Formula, Symmetry, System, Theory, Result, experiment
zirconium(IV) molybdate, No. 31, "[010] axis strained by +2%, remaining dimensions unchanged", Hartree-Fock, calculated Eg^dir 13.21 eV, -
SnGeBi₂Te₅, No. 160, under uniaxial strain of +0.8% in the [11̄00] direction, LDA, calculated energy gap 0.25 eV, -
monoclinic zinc molybdenum oxide, -, "[001] axis strained by +3%, remaining dimensions unchanged", LDA+U, calculated energy gap 2.70 eV, "unstrained ZnMoO4 (P2/c): band gap 3.17 eV (powder, diffuse reflectance)"
BeZn3S2Se2, Amm2, -, r²SCAN, formation enthalpy -0.93 eV/atom, -
chalcopyrite zinc tin diphosphide, -, -, PBEsol, mean atomic volume 22.3 Å^3/atom, -
Rh₂YLa, No. 6, -, r²SCAN, mean atomic volume 22.3 Å^3/atom, -
indium gallium zinc oxide, No. 160, under uniaxial strain of -1.5% in the [11̄00] direction, PET-OMat-S (machine-learned potential), ΔE vs. the undeformed cell 1.318 meV per atom; applied uniaxial stress (σ > 0 for tension) -2.269 GPa, -
AlCrCl₆, No. 148, -, PBEsol+DMFT, highest long-lived on-site d-electron moment in the paramagnetic (PM) phase 3.057 μ_B; largest instantaneous d-shell moment m_inst 3.213 μ_B, -